DFT results

Compound  Space group  Case  Method  Remark  Highest optical phonon frequency at Γ [cm⁻¹]  measured
lanthanum platinum germanide (LaPtGe₃)  I4mm, #107  uniaxially strained by +3% along [001]  PBEsol  without LO-TO splitting  234  -
intermetallic NbPt₂  Immm, #71  -  HSEsol  without LO-TO splitting  207  -
Al1 Ba3 Ga2 La3 Si3  C2, #5  -  r2SCAN  without LO-TO splitting  326  -
Hf2 Pt1 S3 Se3  P3m1, #156  -  rVV10  without LO-TO splitting  309  -
Al2 B3 N5  Imm2, #44  +2% (001) biaxial strain  r2SCAN  without LO-TO splitting  1053  -
gadolinium copper oxide (GdCuO₂)  P6₃/mmc, #194  -3% (0001) biaxial strain  HSE06  without LO-TO splitting  728  -
S1 Si1 Zr3  Cmcm, #63  -  PBEsol  without LO-TO splitting  484  -
Br1 Cl5 Li2 Sr2  P1, #1  -  PBEsol  without LO-TO splitting  285  -
francium thallium indium iodide (Fr₂TlInI₆)  Fm-3m, #225  -  HSE06  without LO-TO splitting  126  -
B5N4Sb  Imm2  on the lattice of B5N4As  r2SCAN  without LO-TO splitting  1170  -
antiperovskite Ba₃SnO  -  -  r2SCAN  without LO-TO splitting  169  -
potassium silver selenide (KAgSe)  Cmcm, #63  -  HSE12s  without LO-TO splitting  241  -
MgAl₂O₄ spinel  -  uniaxially strained by +1.2% along [111]  r2SCAN  without LO-TO splitting  763  unstrained MgAl2O4 (cubic spinel, Fd-3m): highest zone-centre phonon 768 cm⁻¹ (single crystal, confocal Raman)
intermetallic ZrAu₃  P6₃/mmc, #194  -  EAM (force field)  without LO-TO splitting  146  -
Ag2CdSiS3Se  Cm  -  PBEsol  without LO-TO splitting  490  -
hexagonal ZrO  P-62m, #189  -  optPBE-vdW  without LO-TO splitting  511  -
BaCu2S2  I41/amd  -  r2SCAN  without LO-TO splitting  394  -
S1 Se1 Sn1 Sr1  P4/mmm, #123  -  PBEsol  without LO-TO splitting  219  -
Br1 I2  C2, #5  uniaxially strained by +2% along [010]  vdW-DF-C09  without LO-TO splitting  171  -
lithium tin bromide (Li₂SnBr₆)  R-3, #148  under 4 GPa pressure  HSE06+D3  without LO-TO splitting  318  -
Mg3HgTe4  P-43m  at 6 GPa  PET-OMat-S (machine-learned potential)  without LO-TO splitting  303  -
HfV3C2N2  P3m1  -  PBEsol  without LO-TO splitting  667  -
As2 In3 N1  P3m1, #156  -  SG4  without LO-TO splitting  506  -
SiSn  P-6m2  -1% biaxial strain in the (0001) plane  r2SCAN  without LO-TO splitting  447  -